DFT results

Formula, Space group, System, Theory, Remark, Result, measured
ScIrCoB2, I-4m2, "neutral vacancy on the Co sublattice (V_Co), supercell size: 25 atoms", r2SCAN+rVV10, -, N(E) within ~0.4 eV of EF 0.414 states/eV per atom, -
U2W (100), I4/mmm, t_film = 8.5 Å, DFT-r2SCAN, -, N(E) within ~0.2 eV of EF 1.976 states/eV per atom, -
Ta5W2VC8, Cm, "neutral vacancy on the Ta sublattice (v_Ta) (site 1 of 5), 48-atom cell, μi = μi(pure element)", DFT-PBEsol, -, E_f 4.16 eV, -
BaHSI, P63mc, "neutral vacancy on the S sublattice (V_S), supercell size: 32 atoms", DFT-HSE06, -, average displacement of first-nearest-neighbor atoms away from the defect site -1.700 Å; largest host-atom relaxation distance 1.700 Å, -
Mg2Pd5Al (100), Pbam, t_film = 5.4 Å, r2SCAN+SOC, -, work function 3.97 eV, -
Ba2VN3, Cmce, -, DFT-r2SCAN, -, formation enthalpy -1.30 eV atom⁻¹, -
MoSSe, R3m, "two-dimensional (2D) nanosheet, layer count 2", HISS, -, calculated E_gap 1.67 eV, "MoSSe (P3m1): optical gap = 1.78 eV (film, 1 layer, 0 K, photoluminescence of the neutral exciton)"
Si2CGe, Pmc21, "neutral vacancy on the Si sublattice (V_Si) (site 2 of 4), supercell size: 32 atoms", DFT (LDA), -, N(E) within ~0.4 eV of EF 0.167 states/eV per atom, -
ScZrGe, P4/nmm, "(001) surface, 22.5 Å film", DFT-PBEsol, -, surface energy σ 1.04 J/m^2, -
UCuBi2 (100), P4/nmm, t_film = 4.5 Å, DFT-r2SCAN, not the ground state, work function 4.16 eV, -
NiAu4Zn3, P4/mmm, "(110) surface, 6.6 Å film", SOGGA, doubtful: it includes the strain energy of another functional's geometry, surface energy σ 1.22 J/m^2, -
Zn2SnSe4, I-42m, "Sb substituting for Sn, 1 in 5", vdW-DF2, -, calculated max. energy gap near EF 0.409 eV; calculated energy separation between the highest filled and lowest empty states 0.000 eV, -